DFT results

When trigonal RaMgPH (P3m1, No. 156) ((0001) plane strained biaxially by +1%, remaining dimensions unchanged) is calculated with r2SCAN+D3(BJ), the static dielectric constant is 14.
We ran HSE06 on Rb2NaTa3O9 (P-3m1) and found that its calculated direct band gap is 3.778 eV.
When rhombohedral InFeB2O6 (R-3, No. 148) (uniaxial strain ∥ [11-20]: +1%) is calculated with r²SCAN (remark: not the ground state), the total magnetic moment per atom is 0.5 μB per atom.
We ran PET-OMAD-S (machine-learned potential) on Ag3PSe4 (P-43m) and found that its lowest optical-branch frequency at the BZ center (negative for an imaginary mode) is 28.57 cm-1.
When trigonal TiPtS2Se2 (P3m1, No. 156) (uniaxial strain ∥ [1-100]: -3%) is calculated with r2SCAN+D3(BJ) (remark: doubtful: the gap is so narrow that the bands may be crossed or inverted), the calculated direct band gap is 0.217 eV.
When Pb2Zn2Se3Te (R3m) (on the lattice of Cd2Zn2Se3Te) is calculated with PET-OMAD-S (machine-learned potential), the lowest optical-branch frequency at the BZ center (negative for an imaginary mode) is -42.51 cm-1.
We ran PBEsol on orthorhombic Hf4Zr2TiCrN4 (Imm2, No. 44) (remark: doubtful: the cell and its end members may not have kept one structure) and found that its Hf2ZrTiN2–Hf2ZrCrN2 mixing energy (Amm2 endmembers as reference) is 9.108 meV atom⁻¹.
When monoclinic MgGa2GeN4 (Pm, No. 6) is calculated with r²SCAN, the hole effective mass (harmonic mean over directions) is 1.247 m_e.
We ran DD-PBE0 on trigonal Ti3SeO5 (P31m, No. 157) and found that its calculated band gap E_g is 3.2 eV.
When tetragonal NbNiSi (I4/mmm, No. 139) (at the lattice parameters of ZrNiSi) is calculated with HSE06, the electronic DOS in a window of about ±0.2 eV centered on the Fermi energy is 0.593 states/eV per atom.
When SiC (P42/mnm) (+0.8% biaxial strain in the (001) plane) is calculated with GFN1-xTB (tight binding), the calculated band gap E_g is 3.0 eV. As measured, unstrained SiC (hexagonal, c = 1.5117 nm, P63mc) has a band gap of 2.86 eV (300 K).
We ran r²SCAN on cubic ZrO2 (Fm-3m, No. 225) and found that its maximum zone-centre vibrational frequency of the computational cell is 691.0 cm-1.
We ran PBEsol on tetragonal Fe5SiAs (P4/mmm, No. 123) and found that its cell volume per atom is 12 Å^3/atom.
We ran PBEsol on orthorhombic Ta6AgAu3 (Amm2, No. 38) (remark: without LO-TO splitting) and found that its ω_max(Γ) is 183 cm-1.
When cubic Ta3Pd (Pm-3n, No. 223) is calculated with MS2, the electronic DOS in a window of about ±0.2 eV centered on the Fermi energy is 1.048 states/eV per atom.
When orthorhombic CoCu3Al2 (Cmmm, No. 65) is calculated with r²SCAN, the heat of formation is -0.2 eV atom⁻¹.
We ran SevenNet-l3i5 (machine-learned potential) on tetragonal MnBeGeSiAs4 (I-4, No. 82) and found that its heat of formation is -0.1 eV atom⁻¹.
When tetragonal La2Zn2AsSbO2 (P4mm, No. 99) is calculated with AM05, the cell volume per atom is 20 Å^3/atom.
We ran HSE06 on tetragonal TiRuAuSn (I-4m2, No. 119) and found that its electronic DOS in a window of about ±0.2 eV centered on the Fermi energy is 0.686 states/eV per atom and its mean carrier speed at the Fermi energy is 3.007 10⁵ m/s.
We ran PBEsol on Zn5S3Te2 (R3m) and found that its hole effective mass (harmonic mean over directions) is 0.241 m_e.
When FeAl2Si (P63/mmc) is calculated with PET-OMat-S (machine-learned potential) (remark: without LO-TO splitting), the ω_max(Γ) is 403 cm-1.
When cubic TiS2 (Fd-3m, No. 227) ((110) plane strained biaxially by -1.5%) is calculated with PBEsol0, the cell volume per atom is 18 Å^3/atom. Experimentally, unstrained TiS2 (C2/m) has a volume of 39.12 Å³/atom (diffraction).
When orthorhombic BaCd2AgZn (Fmm2, No. 42) is calculated with HISS, the electronic DOS in a window of about ±0.4 eV centered on the Fermi energy is 0.537 states/eV per atom.
When CaCu2Se2 (C2/m) is calculated with PET-MAD-S 1.6 (machine-learned potential), the maximum zone-centre vibrational frequency of the computational cell is 222.1 cm-1.